Computed values

VRuCoAl in P4mm, #99 by GGA-PBEsol -> magnetic moment 0.25 μB per atom
CrNi₂Al₃ in P4/mmm, #123, +1% (001) biaxial strain by BEEF-vdW (remark: not the ground state) -> magnetic moment 0.00 μB per atom
La2VNiO6 in R-3 by rMS-RPBEl (remark: not the ground state) -> magnetic moment 0.30 μB per atom
CoAuCu3In in P3m1 by HSE06 -> magnetic moment 0.32 μB per atom
Fe₃Sn in P6₃/mmc, #194, +1% (101̄0) biaxial strain, out-of-plane dimension fixed by HSE06 -> magnetic moment 2.18 μB per atom; vs expt.: unstrained Fe3Sn (P63/mmc): saturation moment per atom = 1.7 μB (single crystal, 2 K, SQUID magnetometry)
Pt₂PdFe₉ in P4/mmm, #123, uniaxial strain ∥ [001]: -1.5% by TM -> magnetic moment 2.11 μB per atom
Ru2CoCu5 in P3m1 by LDA -> magnetic moment 0.13 μB per atom
MnPt₃Ni₁₂ in P4/mmm, #123 by HSE06 -> magnetic moment 0.98 μB per atom